Task: estimate the r²SCAN result for Sc2AlSi2 in P4/mbm.
Answer: lattice parameter a 6.574 Å and lattice parameter c 4.010 Å

Task: estimate the r²SCAN result for an Ag-for-Au substitution in Ni2AuIn in #123 (1 in 8).
Answer: lattice parameter a 4.002 Å, lattice parameter c 3.586 Å, doped-site bond distance d_avg, averaged over the 12 nearest neighbours 2.737 Å and relative change in mean atomic volume -0.045 %

Task: estimate the GGA-PBEsol result for a Co-for-Cr substitution (site 1 of 2) in MnCr2GeTe6 in #146 (1 in 6).
Answer: lattice parameter a 6.846 Å, lattice parameter c 18.11 Å, doped-site bond distance d_avg, averaged over the 6 nearest neighbours 2.598 Å and relative change in mean atomic volume -1.834 %

Task: estimate the r²SCAN result for Ba2SrMgO in #123.
Answer: lattice parameter a 5.710 Å and lattice parameter c 5.125 Å

Q: What does r²SCAN give for LaRh6In5 in Cmmm?
A: The lattice parameter a is 4.542 Å, the b is 13.67 Å and the lattice parameter c is 6.754 Å.

Task: estimate the HSE result for a Nb-for-vanadium substitution (site 2 of 2) in SrTa2V2O11 in #8 (1 in 4).
Answer: lattice parameter a 9.641 Å, b 5.541 Å, lattice parameter c 9.624 Å, doped-site bond distance d_avg, averaged over the 4 nearest neighbours 1.833 Å and relative change in mean atomic volume 1.337 %

Task: estimate the r²SCAN result for orthorhombic AgCNS.
Answer: lattice parameter a 6.942 Å, b 11.25 Å, lattice parameter c 4.107 Å, theoretical density 3.438 g/cm^3, nearest-neighbor distance averaged over all atoms 1.541 Å and avg. NN distance (S) 1.644 Å
Experiment gives it a = 7.043, b = 11.219, c = 4.083 Å (diffraction, on the paper's own axes). Experiment gives AgCNS (C2/c) a density of 3.746 g/cm³.

Task: estimate the r²SCAN result for a Li-for-Si substitution in hexagonal yttrium disilicide (6.25% Li).
Answer: lattice parameter a 4.078 Å, lattice parameter c 3.977 Å and relative change in mean atomic volume -0.172 %

Task: estimate the r²SCAN result for a Ge-for-Si substitution in Li2SiO3 (lithium metasilicate) in #36 (1 in 6).
Answer: lattice parameter a 9.386 Å, b 5.369 Å, lattice parameter c 4.693 Å, doped-site bond distance d_avg, averaged over the 4 nearest neighbours 1.760 Å and relative change in mean atomic volume 1.409 %

Q: What does GGA-PBEsol give for a Co-for-Ru substitution in LaYRu4 in #216 (1 in 16)?
A: The lattice parameter a is 7.511 Å, the doped-site bond distance d_avg, averaged over the 6 nearest neighbours is 2.607 Å and the relative change in mean atomic volume is -0.892 %.

Q: What does r²SCAN give for a Na-for-Nb substitution in Nb4N5 in #87 (6.25% Na)?
A: The lattice parameter a is 6.910 Å, the lattice parameter c is 4.279 Å, the doped-site bond distance d_avg, averaged over the 6 nearest neighbours is 2.259 Å and the relative change in mean atomic volume is 0.862 %.

Task: estimate the r²SCAN result for Ti substituting for V (site 1 of 2) in V3Mo5N8 in P-6m2 (16.7% Ti).
Answer: lattice parameter a 2.828 Å, lattice parameter c 22.10 Å, doped-site bond distance d_avg, averaged over the 6 nearest neighbours 2.137 Å and relative change in mean atomic volume 0.948 %

Q: What does r²SCAN give for Au7In6Sn2 in #146?
A: The lattice parameter a is 7.806 Å and the lattice parameter c is 20.05 Å.

Q: What does HSE give for Fe substituting for V in Y2VO5 in C2/c (1 in 4)?
A: The lattice parameter a is 15.08 Å, the b is 6.835 Å, the lattice parameter c is 10.37 Å, the doped-site bond distance d_avg, averaged over the 4 nearest neighbours is 1.861 Å and the relative change in mean atomic volume is 0.289 %.

Q: What does GGA-PBEsol give for a Pt-for-Si substitution in L21 MnFe2Si (1 in 8)?
A: The lattice parameter a is 5.543 Å, the doped-site bond distance d_avg, averaged over the 8 nearest neighbours is 2.538 Å and the relative change in mean atomic volume is 1.290 %.

Task: estimate the HSE result for PbCd5Se6 in #146.
Answer: lattice parameter a 7.727 Å and lattice parameter c 21.28 Å

Task: estimate the r²SCAN result for Cu substituting for Mg in K2Mg2AsBi in P4mm (1 in 8).
Answer: lattice parameter a 4.644 Å, lattice parameter c 8.203 Å, doped-site bond distance d_avg, averaged over the 4 nearest neighbours 2.781 Å and relative change in mean atomic volume -2.141 %

Task: estimate the r²SCAN result for a Sr-for-Ca substitution in Ca2RhAl3 in #166 (1 in 8).
Answer: lattice parameter a 5.530 Å, lattice parameter c 13.49 Å, doped-site bond distance d_avg, averaged over the 16 nearest neighbours 3.308 Å and relative change in mean atomic volume 1.384 %

Task: estimate the r²SCAN result for HfPdCuIn in #216.
Answer: lattice parameter a 6.457 Å

Q: What does r²SCAN give for an Ir-for-Rh substitution in TiRhAl5 in #123 (1 in 4)?
A: The lattice parameter a is 4.125 Å, the lattice parameter c is 6.587 Å, the doped-site bond distance d_avg, averaged over the 8 nearest neighbours is 2.493 Å and the relative change in mean atomic volume is 0.256 %.

Q: What does r²SCAN give for an Al-for-Ga substitution in MnFeNiGa in #216 (1 in 8)?
A: The lattice parameter a is 5.716 Å, the doped-site bond distance d_avg, averaged over the 8 nearest neighbours is 2.468 Å and the relative change in mean atomic volume is -0.079 %.

Q: What does r²SCAN give for a Pd-for-Ag substitution (site 1 of 3) in Ag5Cu2 in #166 (1 in 20)?
A: The lattice parameter a is 2.834 Å, the lattice parameter c is 47.22 Å, the doped-site bond distance d_avg, averaged over the 12 nearest neighbours is 2.858 Å and the relative change in mean atomic volume is -0.667 %.

Task: estimate the r²SCAN result for Cd4S3Se in #6.
Answer: lattice parameter a 6.846 Å, b 4.205 Å and lattice parameter c 7.287 Å

Q: What does r²SCAN give for Zr2N2O in C2/m?
A: The lattice parameter a is 10.66 Å, the b is 4.249 Å and the lattice parameter c is 6.912 Å.

Q: What does r²SCAN give for Ni3Fe2Pt in #1?
A: The lattice parameter a is 3.608 Å, the b is 4.460 Å, the lattice parameter c is 5.167 Å, the theoretical density is 11.21 g/cm^3, the nearest-neighbor distance averaged over all atoms is 2.495 Å and the average nearest-neighbor distance around Pt (CN = 12) is 2.587 Å.

Q: What does HSE give for As substituting for P (site 1 of 2) in NaP2SbS6 in P21 (1 in 8)?
A: The lattice parameter a is 6.581 Å, the b is 7.896 Å, the lattice parameter c is 9.486 Å, the doped-site bond distance d_avg, averaged over the 4 nearest neighbours is 2.219 Å and the relative change in mean atomic volume is 1.200 %.

Q: What does r²SCAN give for a W-for-Sn substitution in RuSn2 in #140 (1 in 16)?
A: The lattice parameter a is 6.343 Å, the lattice parameter c is 5.776 Å, the doped-site bond distance d_avg, averaged over the 15 nearest neighbours is 3.190 Å and the relative change in mean atomic volume is -1.102 %.

Task: estimate the r²SCAN result for orthorhombic perovskite lanthanum manganite.
Answer: lattice parameter a 5.540 Å, b 7.828 Å and lattice parameter c 5.543 Å
When it is measured, a = 5.748, b = 7.692, c = 5.535 Å (diffraction, on the paper's own axes).

Task: estimate the r2SCAN+D3(BJ) result for an As-for-S substitution (next to 3 W) in TaWS2Se2 in #160 (5.56% As).
Answer: lattice parameter a 3.318 Å, lattice parameter c 37.57 Å, doped-site bond distance d_avg, averaged over the 3 nearest neighbours 2.537 Å and relative change in mean atomic volume 0.146 %

Task: estimate the GGA-PBEsol result for FeCoNi3 in R3m.
Answer: lattice parameter a 2.456 Å, lattice parameter c 30.27 Å, theoretical density 9.165 g/cm^3, nearest-neighbor distance averaged over all atoms 2.450 Å and separation of the closest pair of atoms 2.440 Å

Q: What does r²SCAN give for In substituting for Si in Fe2Si in P-3m1 (1 in 12) (remark: doubtful)?
A: The lattice parameter a is 3.984 Å, the lattice parameter c is 4.938 Å, the doped-site bond distance d_avg, averaged over the 8 nearest neighbours is 2.588 Å and the relative change in mean atomic volume is 6.620 %.

Q: What does rVV10 give for H3Sn2PCO3Cl2 in P-1?
A: The lattice parameter a is 4.752 Å, the b is 6.005 Å and the lattice parameter c is 13.74 Å.